DFT results

ZnYKTe$_3$ (Cmcm, No. 63) by HSE06 -> calculated least direct gap 2.13 eV
Tl$_2$Pt$_5$WCs (P4/mmm, No. 123) by r²SCAN+rVV10 -> formation energy -0.3 eV per atom
CeCo4In (R3m) by r2SCAN (remark: the magnetic order is undecided) -> net magnetic moment 0.0 μB per atom
BaCsBr$_3$ (Pnma, No. 62) by an estimate of Eu²⁺'s light (r²SCAN+U ΔSCF and a learned potential's force constants) -> estimated Stokes shift of Eu²⁺ 0.18 eV, estimated width of Eu²⁺'s emission band at 300 K 161 meV